Calculated properties

When AlCd3In2 (space group Cmmm) is calculated with DFT-r2SCAN, the lattice constant a is 5.238 Å, the lattice constant b is 17.55 Å, the lattice constant c is 3.045 Å, the density is 7.049 g/cm³, the mean distance to the nearest neighbour is 2.957 Å and the shortest distance from In to its first shell of neighbours is 3.045 Å.

We ran DFT-PBEsol on Co2Ga3Ta3 (space group P-62m) and found that its density of states within about 0.2 eV of the Fermi level is 0.867 states/eV per atom.

We ran r2SCAN+rVV10 on Bi4SeS2 (space group R-3m) and found that its lattice constant a is 4.208 Å, its lattice constant c is 39.91 Å, its density is 7.969 g/cm³ and its mean distance to the nearest neighbour is 2.883 Å.

We ran DFT (LDA) on NbSeTe3W (space group P3m1) (+1.5% shear strain between [1-100] and [11-20]) and found that its density of states within about 0.4 eV of the Fermi level is 0.494 states/eV per atom.

We ran LAK on AsF6K2Rb (space group Fm-3m) and found that its volume is 20 Å³ per atom.

When Cd2PbSiSb4 (space group I-42m) is calculated with DFT-PBEsol, the formation energy is 0.1 eV per atom.

We ran LAK on CdCr2O8Sr (space group I-4m2) and found that its formation energy is -2.1 eV per atom.

We ran DFT-r2SCAN on YP5 (space group P21/m) (+3% uniaxial strain along [100], other dimensions held) and found that its calculated band gap is 0.3 eV.

When NiAs-type IrSn (at 12 GPa) is calculated with DFT-r2SCAN, the volume is 18 Å³ per atom. Measurements on IrSn (P63/mmc) at ambient pressure find a volume of 19.05 Å³/atom (diffraction).

When AlTi5 (space group Cmmm) is calculated with DFT-r2SCAN, the lattice constant a is 4.069 Å, the lattice constant b is 12.27 Å, the lattice constant c is 4.053 Å, the density is 4.374 g/cm³, the mean distance to the nearest neighbour is 2.869 Å and the shortest distance from Ti to its first shell of neighbours is 2.866 Å.

We ran HISS on PbSnS2 (space group Amm2) (+2% biaxial strain in the (001) plane) and found that its hole mass (harmonic mean over directions) is 0.229 m_e.

We ran r2SCANh on Ag3P11 (space group Cm) (-1% biaxial strain in the (100) plane) and found that its calculated smallest direct gap is 1.877 eV and its median energy of the optical transitions is 4.809 eV.